DFT results

Task: estimate the HSE06+D3 result for Cs2Sb (#62).
Answer: unit cell dimension a 15.534 angstrom, cell length b 6.211 angstrom and unit-cell edge length c 11.000 angstrom
In experiments on it, a = 15.985, b = 6.319, c = 10.995 Å (diffraction, on the paper's own axes).

Q: What does SCAN give for LiOH (P4/nmm)?
A: The unit cell dimension a is 3.503 angstrom and the unit-cell edge length c is 4.236 angstrom.
When it is measured, a = 3.553, c = 4.348 Å (298 K, X-ray powder diffraction).